Simulation summary

Formula  Symmetry  System  measured  Method  Mean atomic volume [A^3/atom]
monoclinic ordered NaTa0.5Nb0.5O3  Pm  -  -  DFT (PBEsol)  12.3
rhombohedral ordered K0.5Li0.5Ta0.5Nb0.5O3  R3  -  -  DFT-LDA  11.8
vysotskite (PdS)  P42/m  -  volume = 17.07 Å³/atom (diffraction)  DFT (PBEsol)  16.9
Cd2AsCl  P3m1  -  -  DFT (PBE)  31.1
tetragonal Re2K3OBr10  I4/mmm  under uniaxial strain of -3% in the [001] direction  -  MACE-MPA-0 (machine-learned potential)  33.2
CdSn5O6  Cm  at 10 GPa  -  MACE-MPA-0+D3(BJ) (machine-learned potential)  14.8
Sn2Co  I4/mcm  -  volume = 18.42 Å³/atom (diffraction)  DFT (PBEsol)  17.7
HInO2  Pmn21  -1.2% biaxial strain in the (001) plane  unstrained HInO2 (Pmn21): volume = 9.80 Å³/atom (diffraction)  DFT (PBE)  10.3
monoclinic ordered Ge1.5Sn1.5N4  Pm  -  -  DFT (PBEsol)  14.2
AuI  P63mc  -  AuI (P42/ncm): volume = 32.48 Å³/atom (diffraction)  PBEsol+U  32.3
tetragonal Mo2Ti  I4/mmm  -  -  DFT (PBE)  15.8
Sc2InY2N5  Immm  -  -  DFT (r2SCAN)  13.0
tetragonal zircon BiVO4  I41/amd  -  volume = 14.63 Å³/atom (diffraction)  DFT (PBEsol)  14.3
orthorhombic ordered Mg0.25Cd0.25Zn0.5O  Amm2  under uniaxial strain of +0.75% in the [010] direction  -  PBE+D4  13.9
tetragonal TaAs  I41md  -  -  DFT (PBEsol)  17.1
TaNbC2  P-6  at 10 GPa  -  RPBE  11.9
rhombohedral GeSi2N4  R3m  under biaxial strain of +2.4% in the (11-20) plane  -  GFN1-xTB (tight binding)  9.8
monoclinic SnNiCu2  Pm  under uniaxial strain of -1% in the [100] direction  unstrained SnNiCu2 (Fm-3m): volume = 13.26 Å³/atom (diffraction)  DFT (PBEsol)  13.2
PtNi3Ge2Si2  Pm  +0.5% biaxial strain in the (100) plane  -  DFT (PBE)  13.9
cubic ZrBaO3  -  -  volume = 14.73 Å³/atom (diffraction)  DFT (PBEsol)  14.7
orthorhombic ordered W0.5Mo0.5  Cmmm  under biaxial strain of -2% in the (010) plane  -  DFT (PBE)  15.6
orthorhombic ordered Ba1.5Sr0.5TiO4  Amm2  -  -  DFT (PBEsol)  14.6
monoclinic CoGe  C2/m  under biaxial strain of +4.5% in the (001) plane  -  DFT (PBE)  14.3
orthorhombic ordered Sb0.5PAs0.5Ga  Imm2  -  -  DFT (PBE)  23.8
Mg4PI5  P-62m  -  -  optB88-vdW  35.7
cubic Te  Pm-3m  under biaxial strain of -2.4% in the (001) plane  unstrained Te (P3121): volume = 34.00 Å³/atom (diffraction)  PET-OMAD-S (machine-learned potential)  30.3
trigonal SnO2  P3121  at a pressure of 5 GPa  SnO2 (P42/mnm) at ambient pressure: volume = 11.92 Å³/atom (diffraction)  DFT (PBE)  14.4
rhombohedral NbS2  R-3m  -  -  r²SCAN+rVV10  19.9
rhombohedral LuLaH6  R-3m  -  -  DFT (PBE)  9.3
ScTaIn2As2  F222  +0.75% biaxial strain in the (001) plane  -  DFT (PBEsol)  19.1
monoclinic ordered PdTe0.5Se1.5  P21  under biaxial strain of -1.5% in the (010) plane  -  MACE-MPA-0 (machine-learned potential)  21.4
monoclinic CoLiNa2F6  P21/c  -  -  PBE+U  11.5